Simulation summary

Q: What does r2SCAN give for TiTa4VW4 (R-3m)?
A: The K0 is 225 GPa.

Task: estimate the r2SCAN result for tetragonal Ni₈Ga₄N (P4/mmm).
Answer: K0 192 GPa

Task: estimate the r2SCAN result for epsilon-NiIn (P6/mmm).
Answer: K0 118 GPa

Q: What does r2SCAN give for cubic Fe₂Co₆H (Fm3̄m)?
A: The K0 is 195 GPa.

Q: What does r2SCAN give for trigonal ZrSi₂N₄ (P3̄m1)?
A: The K0 is 99 GPa.

Task: estimate the r2SCAN result for AuCu3-type ThIn₃.
Answer: K0 72 GPa

Task: estimate the r2SCAN result for ZrAl3 (P4/mmm).
Answer: K0 110 GPa

Q: What does r2SCAN give for hexagonal Hf₆BSb₂ (P6̄2m)?
A: The K0 is 138 GPa.

Task: estimate the r2SCAN result for monoclinic Zn₂₀O₁₉ (Pm).
Answer: K0 137 GPa

Q: What does r2SCAN give for hexagonal TaV₈Zn₃Ga₂C₄ (P6̄m2)?
A: The K0 is 173 GPa.

Q: What does r2SCAN give for IrAl3 (P63/mmc)?
A: The K0 is 165 GPa.

Q: What does r2SCAN give for Ta2N3F (P-1)?
A: The K0 is 216 GPa.

Q: What does r2SCAN give for orthorhombic Sc₃P (Pnma)?
A: The K0 is 78 GPa.

Q: What does r2SCAN give for AlB2-type HfB2 (P6/mmm)?
A: The K0 is 257 GPa.
Measurements on HfB2 (P6/mmm) find a bulk modulus of 282 GPa (powder, radial X-ray diffraction under pressure).

Task: estimate the r2SCAN result for orthorhombic Y₂Nb₃Si₄ (Pnma).
Answer: K0 143 GPa

Task: estimate the r2SCAN result for tetragonal ErTaIr₆ (P4/mmm).
Answer: K0 282 GPa